Simulation summary

Calculations on BiAgCs2Br6 (space group Fm-3m) with B3LYP yield a theoretical lowest direct bandgap of 3.54 eV. In the lab, BiAgCs2Br6 (Fm-3m) shows a smallest direct gap of 2.5 eV (film, optical absorption). With r2SCAN+D4, we obtain for tetragonal Ta5Si3 a cell volume per atom of 15.7 A^3/atom. In the lab, it shows a volume of 15.76 Å³/atom (diffraction). Calculations on goslarite (ZnSO4·7H2O) with SCAN yield a theoretical bandgap of 5.51 eV. With PBE0, we obtain for A15 IrTi3 a cell volume per atom of 15.5 A^3/atom. Measurements on it find a volume of 15.71 Å³/atom (diffraction). With optB86b-vdW, we obtain for B1 CdO (remark: the same as its TO mode, since it is a metal in this method) a ν_LO(Γ) of 254 cm⁻¹. In experiments on it, the zone-centre LO phonon is 527 cm⁻¹ (cubic). Calculations on rock-salt KCl (space group Fm-3m) with rVV10 yield a ΔH_f of -2.17 eV atom⁻¹. When it is measured, the formation enthalpy is -436.5 kJ/mol (298 K). With PBE+D3, we obtain for full-Heusler MnFe2Si a site-resolved spin magnetic moment of Fe of 0.56 μB and a site-resolved spin magnetic moment of Mn of 2.40 μB. Experimentally, it has an ordered moment of 2.3 μB (L2_1 full Heusler, for Mn, neutron diffraction). Calculations on post-perovskite IrCaO3 with DFT-r2SCAN yield a ΔH_f of -1.91 eV atom⁻¹.